{"compound": "orthorhombic Cs3BiS4", "space_group": "Pnma, no. 62", "method": "r2SCAN+rVV10", "crystal density [g cm⁻³]": 4.17, "energy above the convex hull of competing phases [meV/atom]": 80, "cohesive energy [eV per atom]": 3.13}
{"compound": "orthorhombic AgBiSe2", "space_group": "Pnma, no. 62", "method": "r2SCAN+rVV10", "cell volume per atom [A^3/atom]": 26.3, "measured": "AgBiSe2 (R-3m): volume = 24.77 Å³/atom (diffraction)"}